First-principles data

mTASK predicts that OsSb2 [Pnnm] (based on the r2SCAN crystal structure) has a calculated energy gap of 0.64 eV. Experiment gives it a band gap of 0.2 eV.
revPBE gives MnPSe3 [R-3] (remark: it relaxed far from the starting structure) a Mn spin moment of 4.29 μ_B. As measured, it has an ordered moment of 4.67 μB (for Mn, give or take 0.15, at 15 K, by neutron total scattering, on a powder).
BEEF-vdW gives NaCl-type YbSe a length of lattice vector a of 5.955 Å. Experimentally, it has a = 5.93 Å.
SCAN gives alpha-PbAlO4B a length of lattice vector a of 6.962 Å, a b lattice parameter of 5.739 Å and a c-axis lattice parameter of 8.033 Å. Experimentally, PbAlO4B (Pnma) has a = 6.921, b = 5.713, c = 8.021 Å (diffraction, on the paper's own axes).
AM05 gives half-Heusler NiHoSb a length of lattice vector a of 6.237 Å. Experimentally, it has a = 6.262 Å (MgAgAs type (half-Heusler)).
an optimally tuned hybrid with spin-orbit coupling predicts that orthorhombic GaLiSe2 (based on the r2SCAN crystal structure) has a calculated minimum direct energy gap of 3.76 eV. As measured, it has a band gap of 3.65 eV (single crystal, 298 K).
OFR2 predicts that GaSm4SbS9 [Aea2] has a length of lattice vector a of 13.590 Å, a b lattice parameter of 13.920 Å and a c-axis lattice parameter of 14.193 Å. When GaSm4SbS9 (Aea2) is measured, a = 13.64, b = 13.983, c = 14.166 Å (293 K, diffraction, on the paper's own axes).
r2SCAN+rVV10 predicts that rock salt LiI has a calculated minimum direct energy gap of 5.19 eV. Experiment gives it a band gap of 6.1 eV (rock salt, mostly low-temperature values).
HSE06 predicts that orthorhombic Ag2SO4 [Fddd] has a calculated energy gap of 3.10 eV. When it is measured, the band gap is 3.86 eV (orthorhombic, powder, 300 K, UV-vis-NIR diffuse reflectance).
G0W0 from r2SCAN predicts that Cs2CdGe3S8 [P212121] (on the r2SCAN+rVV10 structure) has a calculated minimum direct energy gap of 4.10 eV. Experiment gives it a band gap of 3.38 eV (orthorhombic).
revPBE predicts that Sn4As3 [R-3m] (remark: the same as without the splitting, since it is a metal in revPBE) has a highest Γ-point phonon frequency including LO-TO splitting of 161 cm^-1.
PBE+D3 predicts that LiN3 [C2/m] has a mean atomic volume of 10.8 Å³/atom.
MS2 gives BaGa4Se7 [Pc] a length of lattice vector a of 7.676 Å, a b lattice parameter of 6.567 Å, a c-axis lattice parameter of 14.853 Å and an angle between the a and c axes of 120.95 degrees. When BaGa4Se7 (Pc) is measured, a = 7.625, b = 6.511, c = 14.702 Å (X-ray diffraction, on the paper's own axes).
OFR2 predicts that Ca2N [R-3m] has a ΔEf of -0.85 eV per atom.
BEEF-vdW predicts that Sn2ZnNa2S6 [Fdd2] has a length of lattice vector a of 13.201 Å, a b lattice parameter of 24.127 Å and a c-axis lattice parameter of 7.410 Å. When it is measured, a = 12.951, b = 23.58, c = 7.285 Å (293 K, diffraction, on the paper's own axes).
HSE06+D3 predicts that CrP4 [C2/c] has a ΔEf of -0.35 eV per atom.
optB86b-vdW predicts that tetragonal SrC2 has a length of lattice vector a of 4.069 Å and a c-axis lattice parameter of 6.782 Å. In the lab, SrC2 (I4/mmm) shows a = 4.11 Å.
RPBE predicts that GdSi [Pnma] has a ΔEf of -0.78 eV per atom.
PBE0 predicts that YbNaS2 [R-3m] has a ΔEf of -1.86 eV per atom.
HSE06 gives ferruccite (NaBF4) [Cmcm] a calculated minimum direct energy gap of 10.46 eV.
optB86b-vdW gives beta-pyrochlore Os2CsO6 a ΔEf of -1.39 eV per atom.
rev-vdW-DF2 predicts that D03 Mn3Si has a length of lattice vector a of 5.589 Å. In experiments on it, a = 5.722 Å (cubic DO3 (ordered Fe3Al type), powder X-ray diffraction).
rVV10 gives ErSi [Cmcm] a mean atomic volume of 21.2 Å³/atom. In experiments on it, the volume is 20.52 Å³/atom (diffraction).
revPBE gives PrNi [Cmcm] a length of lattice vector a of 3.924 Å, a b lattice parameter of 10.873 Å and a c-axis lattice parameter of 4.358 Å. Experimentally, it has a = 3.831, b = 10.543, c = 4.369 Å (diffraction, on the paper's own axes).
LDA gives AlMnCu2 Heusler alloy [Fm-3m] a ΔEf of -0.02 eV per atom.
G0W0 from PBE predicts that Pb2RbCl5 [P21/c] (at the r2SCAN+rVV10 geometry) has a calculated energy gap of 5.33 eV. Experimentally, Pb2RbCl5 (P21/c) has a band gap of 4.83 eV (monoclinic).
revPBE+D3 predicts that sulvanite VCu3S4 (remark: the highest polar mode's) has a TO phonon frequency at Γ of 439 cm^-1.
r2SCAN+D4 predicts that BaTe4O9 [C2/c] has a calculated energy gap of 3.51 eV.
vdW-DF3-opt2 predicts that rock-salt BaO [Fm-3m] has a bulk modulus K of 76 GPa. Experimentally, it has a bulk modulus of 68.5 GPa.
vdW-DF3-opt2 gives Y2Mo4O15 [P21/c] a ΔEf of -2.58 eV per atom.
rev-vdW-DF2 predicts that AlB2-type CrB2 has an isotropic modulus of rigidity of 191 GPa, an E_iso of 462 GPa, an isotropic Poisson ratio ν of 0.207, a c11 of 614 GPa, a c12 of 142 GPa and a c13 of 111 GPa. Measurements on CrB2 (P6/mmm) find a shear modulus of 175 GPa (single crystal, 300 K, rectangular parallelepiped resonance), a Young's modulus of 540 GPa, a Poisson's ratio of 0.206 (single crystal, 300 K, rectangular parallelepiped resonance), a C11 of 583.7 GPa (single crystal, 300 K, rectangular parallelepiped resonance), a C12 of 117.3 GPa (single crystal, 300 K, rectangular parallelepiped resonance) and a C13 of 119.7 GPa (single crystal, 300 K, rectangular parallelepiped resonance).
PBE gives fluorite-type CoSi2 a mean atomic volume of 12.8 Å³/atom. When CoSi2 (Fm-3m) is measured, the volume is 12.87 Å³/atom (diffraction).